Calculated properties

| Crystal | Space group | Case | Functional | Remark | Result | experiment |
|---|---|---|---|---|---|---|
| cubic AlB3N4 | P-43m, no. 215 | uniaxially strained by -1.5% along [111] | PET-OMAD-S (machine-learned potential) | - | isotropic average of the lattice thermal conductivity tensor at room temperature 148.0 W/(m K); phonon thermal conductivity κ_ph in the plane normal to c at room temperature 145.0 W/(m K); κ_L,c(300 K) 153.9 W/(m K); Tr(κ_L)/3 at room temperature with zero isotopic mass variance 156.7 W/(m K) | - |
| tetragonal AlB2As3 | I-4m2, no. 119 | at p = 7.5 GPa | r²SCAN | doubtful: two programs disagree under PBEsol | isotropic average of the lattice thermal conductivity tensor at room temperature 109.2 W/(m K); phonon thermal conductivity κ_ph in the plane normal to c at room temperature 127.7 W/(m K); κ_L,c(300 K) 72.03 W/(m K); Tr(κ_L)/3 at room temperature with zero isotopic mass variance 111.0 W/(m K) | - |
| CaAl2C2 | P-3m1 | at 8 GPa | PET-OMat-S+D3(BJ) (machine-learned potential) | - | isotropic average of the lattice thermal conductivity tensor at room temperature 39.03 W/(m K); phonon thermal conductivity κ_ph in the plane normal to c at room temperature 44.86 W/(m K); κ_L,c(300 K) 27.37 W/(m K); Tr(κ_L)/3 at room temperature with zero isotopic mass variance 40.23 W/(m K) | - |
| Ti3GeO8 | C222 | - | PET-MAD-S 1.6 (machine-learned potential) | - | isotropic average of the lattice thermal conductivity tensor at room temperature 8.365 W/(m K); Tr(κ_L)/3 at room temperature with zero isotopic mass variance 8.411 W/(m K) | - |
| rhombohedral ordered Mg0.4Hg0.4Zn0.2Te | R3m, no. 160 | - | r²SCAN | doubtful | isotropic average of the lattice thermal conductivity tensor at room temperature 1.634 W/(m K); phonon thermal conductivity κ_ph in the plane normal to c at room temperature 1.969 W/(m K); κ_L,c(300 K) 0.965 W/(m K); Tr(κ_L)/3 at room temperature with zero isotopic mass variance 1.651 W/(m K) | - |
| cubic ordered InSb0.75P0.25 | P-43m, no. 215 | - | r²SCAN | - | isotropic average of the lattice thermal conductivity tensor at room temperature 11.56 W/(m K); Tr(κ_L)/3 at room temperature with zero isotopic mass variance 11.61 W/(m K) | - |
| Bi2O2Se | I4/mmm | at 10 GPa | PET-OMAD-S (machine-learned potential) | - | isotropic average of the lattice thermal conductivity tensor at room temperature 6.890 W/(m K); phonon thermal conductivity κ_ph in the plane normal to c at room temperature 8.303 W/(m K); κ_L,c(300 K) 4.065 W/(m K); Tr(κ_L)/3 at room temperature with zero isotopic mass variance 7.015 W/(m K) | Bi2O2Se (I4/mmm) at ambient pressure: thermal conductivity 1 W/(m K) (polycrystal, 295 K, measured total); Bi2O2Se (I4/mmm) at ambient pressure: thermal conductivity 1.74 W/(m K) (single crystal, in the basal plane, 300 K, frequency-domain thermoreflectance), thermal conductivity 0.92 W/(m K) (single crystal, along c, 300 K, frequency-domain thermoreflectance) |
| Mg3Hg2ZnSe6 | P3m1 | - | GGA-PBEsol | doubtful | isotropic average of the lattice thermal conductivity tensor at room temperature 1.707 W/(m K); phonon thermal conductivity κ_ph in the plane normal to c at room temperature 2.271 W/(m K); κ_L,c(300 K) 0.578 W/(m K); Tr(κ_L)/3 at room temperature with zero isotopic mass variance 1.748 W/(m K) | - |
| CdCN2 | R-3m | - | PET-OMAD-S (machine-learned potential) | - | isotropic average of the lattice thermal conductivity tensor at room temperature 5.017 W/(m K); phonon thermal conductivity κ_ph in the plane normal to c at room temperature 4.735 W/(m K); κ_L,c(300 K) 5.582 W/(m K); Tr(κ_L)/3 at room temperature with zero isotopic mass variance 5.053 W/(m K) | - |
| tetragonal ordered Hf0.5Zr0.5SiO4 | I-4, no. 82 | -1.2% biaxial strain parallel to (001) | PET-OMat-S (machine-learned potential) | - | isotropic average of the lattice thermal conductivity tensor at room temperature 11.82 W/(m K); phonon thermal conductivity κ_ph in the plane normal to c at room temperature 14.35 W/(m K); κ_L,c(300 K) 6.744 W/(m K); Tr(κ_L)/3 at room temperature with zero isotopic mass variance 11.94 W/(m K) | - |
| wurtzite zinc monosulfide | - | uniaxially strained by +0.75% along [1-100] | PET-OMat-S (machine-learned potential) | - | isotropic average of the lattice thermal conductivity tensor at room temperature 31.25 W/(m K); phonon thermal conductivity κ_ph in the plane normal to c at room temperature 31.36 W/(m K); κ_L,c(300 K) 31.05 W/(m K); Tr(κ_L)/3 at room temperature with zero isotopic mass variance 34.12 W/(m K) | unstrained ZnS (F-43m): thermal conductivity 27 W/(m K) (m-ZnS grade); unstrained ZnS (wurtzite, P63mc): thermal conductivity 27 W/(m K) (in the basal plane) |
| SrCaF4 | P4/mmm | - | PET-MAD-S 1.6+D3(BJ) (machine-learned potential) | - | isotropic average of the lattice thermal conductivity tensor at room temperature 5.606 W/(m K); phonon thermal conductivity κ_ph in the plane normal to c at room temperature 6.132 W/(m K); κ_L,c(300 K) 4.552 W/(m K); Tr(κ_L)/3 at room temperature with zero isotopic mass variance 5.617 W/(m K) | SrCaF4 (alloy, Fm-3m): thermal conductivity 3.38 W/(m K) (295 K) |
| cubic ordered Sn0.375Ge0.625 | P-43m, no. 215 | - | PET-MAD-S 1.6 (machine-learned potential) | metallic, and in good metals electrons carry most of the heat; the lattice part leaves out scattering by electrons, so may be too high | isotropic average of the lattice thermal conductivity tensor at room temperature 18.66 W/(m K); Tr(κ_L)/3 at room temperature with zero isotopic mass variance 19.74 W/(m K) | - |
| trigonal Zn2MgS2Se | P3m1, no. 156 | +0.5% biaxial strain parallel to (0001) | PET-OMat-S (machine-learned potential) | - | isotropic average of the lattice thermal conductivity tensor at room temperature 11.77 W/(m K); phonon thermal conductivity κ_ph in the plane normal to c at room temperature 13.05 W/(m K); κ_L,c(300 K) 9.198 W/(m K); Tr(κ_L)/3 at room temperature with zero isotopic mass variance 12.29 W/(m K) | - |
| tetragonal lutetium oxide iodide (LuOI) | P4/nmm, no. 129 | - | PET-OMat-S+D3(BJ) (machine-learned potential) | - | isotropic average of the lattice thermal conductivity tensor at room temperature 5.717 W/(m K); phonon thermal conductivity κ_ph in the plane normal to c at room temperature 8.288 W/(m K); κ_L,c(300 K) 0.574 W/(m K); Tr(κ_L)/3 at room temperature with zero isotopic mass variance 5.725 W/(m K) | - |
| orthorhombic InLaSe2 | Pmn21, no. 31 | - | PET-OMat-S (machine-learned potential) | doubtful | isotropic average of the lattice thermal conductivity tensor at room temperature 1.115 W/(m K); Tr(κ_L)/3 at room temperature with zero isotopic mass variance 1.118 W/(m K) | - |
| tetragonal CdLiKSe2 | I-4m2, no. 119 | - | GGA-PBEsol | doubtful: two programs disagree under PBEsol | isotropic average of the lattice thermal conductivity tensor at room temperature 0.970 W/(m K); phonon thermal conductivity κ_ph in the plane normal to c at room temperature 1.147 W/(m K); Tr(κ_L)/3 at room temperature with zero isotopic mass variance 0.978 W/(m K) | - |
| hexagonal magnesium diiodide (MgI2) | P63mc, no. 186 | - | PET-OMAD-S+D3(BJ) (machine-learned potential) | - | isotropic average of the lattice thermal conductivity tensor at room temperature 2.723 W/(m K); phonon thermal conductivity κ_ph in the plane normal to c at room temperature 3.708 W/(m K); κ_L,c(300 K) 0.753 W/(m K); Tr(κ_L)/3 at room temperature with zero isotopic mass variance 2.730 W/(m K) | - |
| 3R-CuYO2 | - | - | PET-OMAD-S+D3(BJ) (machine-learned potential) | - | isotropic average of the lattice thermal conductivity tensor at room temperature 13.16 W/(m K); phonon thermal conductivity κ_ph in the plane normal to c at room temperature 13.28 W/(m K); κ_L,c(300 K) 12.91 W/(m K); Tr(κ_L)/3 at room temperature with zero isotopic mass variance 13.28 W/(m K) | - |
| tetragonal AlGaZnS4 | I-4, no. 82 | - | PET-OMAD-S (machine-learned potential) | - | isotropic average of the lattice thermal conductivity tensor at room temperature 11.46 W/(m K); phonon thermal conductivity κ_ph in the plane normal to c at room temperature 10.70 W/(m K); κ_L,c(300 K) 12.99 W/(m K); Tr(κ_L)/3 at room temperature with zero isotopic mass variance 11.76 W/(m K) | - |
| tetragonal zinc tin diphosphide (ZnSnP2) | P-4m2, no. 115 | at p = 8 GPa | PET-OMat-S (machine-learned potential) | - | isotropic average of the lattice thermal conductivity tensor at room temperature 49.51 W/(m K); phonon thermal conductivity κ_ph in the plane normal to c at room temperature 50.95 W/(m K); κ_L,c(300 K) 46.63 W/(m K); Tr(κ_L)/3 at room temperature with zero isotopic mass variance 59.08 W/(m K) | ZnSnP2 (I-42d) at ambient pressure: thermal conductivity 4.2 W/(m K) (polycrystal, 300 K, flash thermal diffusivity) |
| tetragonal ZnMg2O3 | I4/mmm, no. 139 | uniaxially strained by +2.4% along [110] | PET-MAD-S 1.6 (machine-learned potential) | - | isotropic average of the lattice thermal conductivity tensor at room temperature 15.03 W/(m K); phonon thermal conductivity κ_ph in the plane normal to c at room temperature 16.19 W/(m K); Tr(κ_L)/3 at room temperature with zero isotopic mass variance 15.43 W/(m K) | - |
| zinc blende cadmium(II) selenide | F-43m, no. 216 | - | GGA-PBEsol | - | isotropic average of the lattice thermal conductivity tensor at room temperature 8.834 W/(m K); Tr(κ_L)/3 at room temperature with zero isotopic mass variance 9.151 W/(m K) | CdSe (wurtzite, P63mc): thermal conductivity 0.09 W/(cm K) (300 K) |
| rhombohedral CdK4As2 | R-3m, no. 166 | - | PET-OMat-S (machine-learned potential) | - | isotropic average of the lattice thermal conductivity tensor at room temperature 0.728 W/(m K); phonon thermal conductivity κ_ph in the plane normal to c at room temperature 0.780 W/(m K); κ_L,c(300 K) 0.624 W/(m K); Tr(κ_L)/3 at room temperature with zero isotopic mass variance 0.729 W/(m K) | - |
| cubic Ru2ZrSi | Fm-3m, no. 225 | at p = 3 GPa | PET-MAD-S 1.6 (machine-learned potential) | - | isotropic average of the lattice thermal conductivity tensor at room temperature 22.59 W/(m K); Tr(κ_L)/3 at room temperature with zero isotopic mass variance 25.65 W/(m K) | - |
| cubic magnesium monosulfide (MgS) | F-43m, no. 216 | - | PET-MAD-S 1.6 (machine-learned potential) | - | isotropic average of the lattice thermal conductivity tensor at room temperature 48.95 W/(m K); Tr(κ_L)/3 at room temperature with zero isotopic mass variance 52.05 W/(m K) | - |
| diamond (carbon) | - | - | PET-OMat-S (machine-learned potential) | - | isotropic average of the lattice thermal conductivity tensor at room temperature 2245 W/(m K); Tr(κ_L)/3 at room temperature with zero isotopic mass variance 3178 W/(m K) | thermal conductivity 2000 W/(m K) (diamond, type I) |
| tetragonal GaBN2 | P-4m2, no. 115 | - | r²SCAN | doubtful: two programs disagree under PBEsol | isotropic average of the lattice thermal conductivity tensor at room temperature 80.02 W/(m K); κ_L,c(300 K) 68.46 W/(m K) | - |
| SnSi5C6 | P3m1 | -1.6% biaxial strain in the (0001) plane | PET-OMat-S+D3(BJ) (machine-learned potential) | - | isotropic average of the lattice thermal conductivity tensor at room temperature 162.6 W/(m K); phonon thermal conductivity κ_ph in the plane normal to c at room temperature 208.4 W/(m K); κ_L,c(300 K) 70.79 W/(m K); Tr(κ_L)/3 at room temperature with zero isotopic mass variance 200.6 W/(m K) | - |
| cubic ordered HgSe0.75S0.25 | P-43m, no. 215 | - | PET-OMat-S (machine-learned potential) | metallic, and in good metals electrons carry most of the heat; the lattice part leaves out scattering by electrons, so may be too high | isotropic average of the lattice thermal conductivity tensor at room temperature 0.739 W/(m K); Tr(κ_L)/3 at room temperature with zero isotopic mass variance 0.741 W/(m K) | - |
| orthorhombic B4P2AsSb | Pmm2, no. 25 | at p = 5 GPa | PET-OMAD-S (machine-learned potential) | - | isotropic average of the lattice thermal conductivity tensor at room temperature 169.4 W/(m K); Tr(κ_L)/3 at room temperature with zero isotopic mass variance 193.8 W/(m K) | - |
| zinc blende gallium mononitride | F-43m, no. 216 | - | GGA-PBEsol | - | isotropic average of the lattice thermal conductivity tensor at room temperature 202.1 W/(m K); Tr(κ_L)/3 at room temperature with zero isotopic mass variance 280.1 W/(m K) | GaN (phase not stated): thermal conductivity 2.3 W/(cm K), or 230 W/(m K) (single crystal, freestanding bulk, low dislocation density) |